Simulation summary

TiHf$_{2}$CN$_{2}$ (Imm2, No. 44) by PBE → a-axis length 3.178 Å, b-axis length 4.510 Å, cell parameter along the c axis 9.529 Å, density 10.82 g/cm^3, nearest-neighbor distance averaged over all atoms 2.218 Å, minimum nearest-neighbour distance 2.173 Å
tantalum oxide (Ta$_{2}$O$_{5}$) (Cmmm, No. 65) by LDA → a-axis length 3.802 Å, b-axis length 12.90 Å, cell parameter along the c axis 3.831 Å
SiGe (P-6m2), Sb substituting for Si (next to 4 Si), 1 in 16 by PBE → a-axis length 3.993 Å, cell parameter along the c axis 13.06 Å, mean dopant–neighbour distance over the 4 closest atoms 2.613 Å, lattice volume change on a per-atom basis 2.085 %
lanthanum boride (LaB$_{12}$) (Fm-3m, No. 225) by r2SCAN → a-axis length 7.627 Å
γ-AlLiO$_{2}$ by PBEsol → a-axis length 5.176 Å, cell parameter along the c axis 6.264 Å [expt.: a = 5.169, c = 6.267 Å (γ)]
As$_{2}$S$_{2}$Te (I4$_{1}$md, No. 109) by r²SCAN+D3(BJ) → a-axis length 6.372 Å, cell parameter along the c axis 13.59 Å, density 4.111 g/cm^3, nearest-neighbor distance averaged over all atoms 2.356 Å, average distance from Te to its 2 nearest neighbors 2.723 Å
InGaSbBi (R3m, No. 160) by PBEsol → a-axis length 4.527 Å, cell parameter along the c axis 22.43 Å, density 6.449 g/cm^3, nearest-neighbor distance averaged over all atoms 2.755 Å, minimum nearest-neighbour distance 2.729 Å
calcium nitride (CaN$_{2}$) (I4/mmm, No. 139), Sr$_{\mathrm{Ca}}$, 1 in 8 by PBEsol → a-axis length 3.580 Å, cell parameter along the c axis 5.956 Å, mean dopant–neighbour distance over the 10 closest atoms 2.614 Å, lattice volume change on a per-atom basis 2.523 %
rhenium ruthenium boride (Re$_{2}$RuB$_{2}$) (P4/mbm, No. 127), W$_{\mathrm{Re}}$, 12.5% W by r2SCAN → a-axis length 5.476 Å, cell parameter along the c axis 3.622 Å, mean dopant–neighbour distance over the 15 closest atoms 2.649 Å, lattice volume change on a per-atom basis 0.443 %
titanium tantalum niobium carbide (TiTaNbC$_{3}$) (P3m1, No. 156) by LDA → a-axis length 3.096 Å, cell parameter along the c axis 7.551 Å, density 9.478 g/cm^3, nearest-neighbor distance averaged over all atoms 2.176 Å, minimum nearest-neighbour distance 2.154 Å
2H-VS2 (P63/mmc) by PBE+D3(BJ) → a-axis length 3.144 Å, cell parameter along the c axis 11.56 Å, density 3.862 g/cm^3, nearest-neighbor distance averaged over all atoms 2.345 Å, mean spacing of neighbouring layers 5.780 Å
LaCuAl$_{3}$ intermetallic (I4mm, No. 107) by PBEsol → a-axis length 4.253 Å, cell parameter along the c axis 10.62 Å, density 4.901 g/cm^3, nearest-neighbor distance averaged over all atoms 2.577 Å, minimum nearest-neighbour distance 2.403 Å
β-InSe by PBE+D3(BJ) → a-axis length 4.020 Å, cell parameter along the c axis 16.71 Å, density 5.504 g/cm^3, nearest-neighbor distance averaged over all atoms 2.655 Å, mean spacing of neighbouring layers 8.355 Å [expt.: a = 4, c = 16.62 Å (powder, X-ray diffraction), density 5.55 g/cm³ (hexagonal)]
Mg$_{2}$H$_{2}$O$_{3}$ (P-3m1, No. 164) by r²SCAN+D3(BJ) → a-axis length 3.034 Å, cell parameter along the c axis 7.215 Å
Ca$_{4}$InBi intermetallic (P4mm, No. 99), Na$_{\mathrm{Ca}}$ (next to 1 Bi, 8 Ca and 4 In), 1 in 16 by PBE → a-axis length 4.910 Å, cell parameter along the c axis 8.528 Å, mean dopant–neighbour distance over the 13 closest atoms 3.841 Å, lattice volume change on a per-atom basis 0.234 %
RhAuPb$_{4}$ intermetallic (I422, No. 97) by PBEsol → a-axis length 6.955 Å, cell parameter along the c axis 5.770 Å, density 13.43 g/cm^3, nearest-neighbor distance averaged over all atoms 2.951 Å, minimum nearest-neighbour distance 2.885 Å
Sn$_{2}$VSSe$_{5}$, freestanding sheet by PBE → a-axis length 6.539 Å, b-axis length 11.39 Å, nearest-neighbor distance averaged over all atoms 2.519 Å, height difference Δz between the highest and lowest atoms 3.040 Å, average distance from V to its 6 nearest neighbors 2.507 Å
nitratine (NaNO3) (R-3c), Hg substituting for Na, 1 in 8 by r2SCAN → a-axis length 5.114 Å, cell parameter along the c axis 16.55 Å, mean dopant–neighbour distance over the 6 closest atoms 2.590 Å, lattice volume change on a per-atom basis 3.814 %
SrSO$_{3}$ (P2$_{1}$/m, No. 11), Se$_{\mathrm{S}}$, 1 in 6 by PBEsol → a-axis length 4.413 Å, b-axis length 5.279 Å, cell parameter along the c axis 6.304 Å, mean dopant–neighbour distance over the 3 closest atoms 1.709 Å, lattice volume change on a per-atom basis 1.414 %
titanium nickel silicide (TiNiSi$_{2}$) (P4/mmm, No. 123), Zr$_{\mathrm{Ti}}$, 12.5% Zr by PBEsol → a-axis length 3.788 Å, cell parameter along the c axis 3.533 Å, mean dopant–neighbour distance over the 12 closest atoms 2.711 Å, lattice volume change on a per-atom basis 1.977 %
strontium magnesium zinc nitride (Sr$_{4}$MgZnN$_{4}$) (Cmmm, No. 65) by r2SCAN → a-axis length 5.443 Å, b-axis length 13.25 Å, cell parameter along the c axis 5.439 Å
ordered W$_{0.5}$Mo$_{0.5}$O$_{3}$ (P4mm, No. 99), Nb$_{\mathrm{W}}$, 1 in 4 by LDA → a-axis length 5.293 Å, cell parameter along the c axis 3.917 Å, mean dopant–neighbour distance over the 6 closest atoms 1.965 Å, lattice volume change on a per-atom basis 1.011 %
HfTi$_{2}$CN$_{2}$ (Imm2, No. 44) by r2SCAN → a-axis length 3.102 Å, b-axis length 4.360 Å, cell parameter along the c axis 9.322 Å, density 8.278 g/cm^3, nearest-neighbor distance averaged over all atoms 2.150 Å, minimum nearest-neighbour distance 2.123 Å
yttrium scandium nitride (YScN$_{2}$) (Pmmn, No. 59) by r2SCAN → a-axis length 3.318 Å, b-axis length 4.735 Å, cell parameter along the c axis 6.663 Å
hafnium titanium tantalum silicide (HfTi$_{2}$TaSi$_{8}$) (Pm, No. 6), Pb$_{\mathrm{Ti}}$ (site 2 of 2), 1 in 4 by r2SCAN → a-axis length 7.280 Å, b-axis length 3.621 Å, cell parameter along the c axis 7.457 Å, mean dopant–neighbour distance over the 10 closest atoms 2.905 Å, lattice volume change on a per-atom basis 6.942 %
niobium tin sulfide (NbSnS$_{4}$) (C2/m, No. 12) by PBE+D3(BJ) → a-axis length 23.18 Å, b-axis length 3.507 Å, cell parameter along the c axis 6.442 Å, density 4.475 g/cm^3, nearest-neighbor distance averaged over all atoms 2.486 Å, lattice parameter β (conventional cell) 105.6 deg
Sc6MgCdC2 (Fm-3m), Ga substituting for Mg, 1 in 4 by PBEsol → a-axis length 9.053 Å, mean dopant–neighbour distance over the 12 closest atoms 3.127 Å, lattice volume change on a per-atom basis -1.215 %
NaBiTeSe (P3m1), cobalt on the sodium site (5-fold site), substituted fraction x = 1/8 by PBE → a-axis length 5.166 Å, cell parameter along the c axis 13.20 Å, mean dopant–neighbour distance over the 5 closest atoms 2.701 Å, lattice volume change on a per-atom basis -1.886 %
ordered Cu$_{3}$Sn$_{0.5}$Ge$_{0.5}$ (Pmm2, No. 25) by PBEsol → a-axis length 4.197 Å, b-axis length 5.433 Å, cell parameter along the c axis 4.575 Å
molybdenum sulfide (MoS$_{2}$), Bi$_{\mathrm{Mo}}$ in a sheet, 1 in 12 by PBE → a-axis length 3.261 Å, height difference Δz between the highest and lowest atoms 3.166 Å, mean dopant–neighbour distance over the 6 closest atoms 2.702 Å, ΔA$_{atom}$/A$_{atom}$ 5.038 %
scandium indium aluminum oxide (ScInAl$_{2}$O$_{6}$) (R3, No. 146), Ga$_{\mathrm{Al}}$ (site 2 of 2), 1 in 8 by PBEsol → a-axis length 5.125 Å, cell parameter along the c axis 13.33 Å, mean dopant–neighbour distance over the 6 closest atoms 1.993 Å, lattice volume change on a per-atom basis 1.148 %
β-Y2Si2O7 (C2/m), Sb substituting for Si, 1 in 6 by PBEsol → a-axis length 6.912 Å, b-axis length 9.041 Å, cell parameter along the c axis 4.805 Å, mean dopant–neighbour distance over the 4 closest atoms 1.962 Å, lattice volume change on a per-atom basis 2.567 %